First-principles data

DFT-LDA run on HfSe in I41md, on the lattice of HfS finished: lowest Γ-point phonon frequency excluding acoustic modes (imaginary reported as negative) = 132.5 cm⁻¹
PET-OMat-S (machine-learned potential) run on moganite (SiO2), -1.5% equibiaxial strain in (100) finished: mean atomic volume = 13.3 Å^3/atom [experiment: unstrained SiO2 (C2/c): volume 12.67 Å³/atom (298 K, diffraction)]
MACE-MPA-0 (machine-learned potential) run on TiNb2Mn in #71 (remark: without LO-TO splitting) finished: maximum zone-center phonon frequency (no LO-TO splitting) = 253 cm⁻¹
GGA-PBEsol run on Ca3GeS4 in #25 finished: mean atomic volume = 21.8 Å^3/atom
GGA-PBEsol run on FrLiHgTeSe in #20 finished: computed bandgap = 0.72 eV
PET-OMat-S (machine-learned potential) run on WRuCu2 in #38 finished: lowest Γ-point phonon frequency excluding acoustic modes (imaginary reported as negative) = 86.14 cm⁻¹
WC run on AlSc2Zr in #123 finished: D(E) averaged from about 0.2 eV below to about 0.2 eV above EF = 0.930 states/eV per atom, average electron speed at the Fermi level = 2.847 10⁵ m/s
r²SCAN run on XA-type Fe2CoSi finished: mean atomic volume = 10.8 Å^3/atom
Stillinger-Weber (force field) run on CdHg3ZnTe5 in #160 (remark: without LO-TO splitting) finished: maximum zone-center phonon frequency (no LO-TO splitting) = 261 cm⁻¹
MS-PBEl run on ZrIrNiSi2 in #119, same cell size and shape as ZrCoNiSi2 finished: D(E) averaged from about 0.2 eV below to about 0.2 eV above EF = 0.521 states/eV per atom
HISS run on MgAuZn2 in #123 finished: computed bandgap = 0.00 eV
BEEF-vdW run on YMn2Ga2 in #139 (remark: not the ground state) finished: D(E) averaged from about 0.2 eV below to about 0.2 eV above EF = 0.922 states/eV per atom, spin polarization near the Fermi level = -41.18 %, maximum site-projected spin moment = 2.809 μ_B
PET-MAD-S 1.6 (machine-learned potential) run on InGa3As2Sb2 in #160 finished: Hill-averaged shear modulus GH = 31.05 GPa, VRH-averaged elastic modulus E = 78.12 GPa, elastic stiffness constant C11 = 99.71 GPa, elastic stiffness constant C12 = 33.36 GPa, elastic stiffness constant C13 = 26.52 GPa, elastic stiffness constant C33 = 111.5 GPa
r²SCAN run on Sn6STe5 in P-3m1, -1.5% biaxial strain in the (10-10) plane finished: unit cell dimension c = 21.39 Å, density ρ = 6.296 g/cm3, mean NN distance = 3.094 Å, shortest Te nearest-neighbour distance = 3.148 Å, maximum first-shell bond length around tellurium = 3.179 Å, perpendicular strain ε⊥ along the (10-10) normal = 1.323 %
GGA-PBEsol run on Mg4HgSe2Te3 in #44 finished: polycrystalline shear wave velocity = 1.675 km s⁻¹, Debye temperature from elastic constants = 179.7 K
GGA-PBEsol run on MgScPdSn in #216 (remark: without LO-TO splitting) finished: maximum zone-center phonon frequency (no LO-TO splitting) = 238 cm⁻¹
GGA-PBEsol run on Pb4S3Se in #160 finished: formation energy per atom = -0.42 eV atom⁻¹
GGA-PBEsol run on NaAsSe3 in #12 finished: lowest Γ-point phonon frequency excluding acoustic modes (imaginary reported as negative) = 24.75 cm⁻¹
r2SCAN+SOC run on InGa2Al3Sb6 in #156, -2% equibiaxial strain in (11-20) finished: E(ε) − E(0) = 8.555 meV atom⁻¹, mean biaxial stress (tension positive) = -2.306 GPa
HSE run on Nb2Ta in #12, +1.5% axial strain along [100] at fixed cross-section finished: D(E) averaged from about 0.2 eV below to about 0.2 eV above EF = 1.216 states/eV per atom, average electron speed at the Fermi level = 5.332 10⁵ m/s
r2SCAN+rVV10 run on NbMo2Se2Te4 in #156 (remark: without LO-TO splitting) finished: maximum zone-center phonon frequency (no LO-TO splitting) = 293 cm⁻¹
GGA-PBEsol run on vacancy-ordered double perovskite Cs2PtCl6, at 4 GPa finished: computed bandgap = 1.54 eV [experiment: Cs2PtCl6 (Fm-3m) at ambient pressure: optical gap 2.16 eV (powder)]
HSE run on Na2LiTaS4 in #111 finished: a-axis length = 6.906 Å, unit cell dimension c = 6.111 Å, density ρ = 2.063 g/cm3, mean NN distance = 2.447 Å, shortest Li nearest-neighbour distance = 2.504 Å, maximum first-shell bond length around lithium = 2.504 Å
SevenNet-0 (machine-learned potential) run on CeScSi in #139, (001) biaxial strain, ε∥ = -3%, ε⊥ = 0 (remark: without LO-TO splitting) finished: maximum zone-center phonon frequency (no LO-TO splitting) = 251 cm⁻¹
HISS run on NbRuB in #189 finished: computed bandgap = 0.00 eV [experiment: NbRuB (Pmma): band gap 0 eV (a metal, no gap)]
GGA-PBEsol run on MgZnO2 in #160, +2% equibiaxial strain in (0001) finished: E(ε) − E(0) = 7.083 meV atom⁻¹, mean biaxial stress (tension positive) = 4.895 GPa
HSE run on ScPt2Ni in #123 finished: mean atomic volume = 14.8 Å^3/atom
PBEsol+U run on Sr3Mn2O8 in #166 finished: total magnetic moment per atom = 0.31 μB per atom
HSE run on Ta2Co2Ir3Rh in #69 finished: D(E) averaged from about 0.2 eV below to about 0.2 eV above EF = 0.274 states/eV per atom
evGW@r2SCAN run on Cs2NaInH6 in #225, at 4.5 GPa finished: computed minimum vertical band gap = 4.439 eV
HSE run on Sc3LiAl2 in #123 finished: lowest Γ-point phonon frequency excluding acoustic modes (imaginary reported as negative) = 118.9 cm⁻¹
r²SCAN run on La4Se5S in P-1 finished: compression modulus = 40 GPa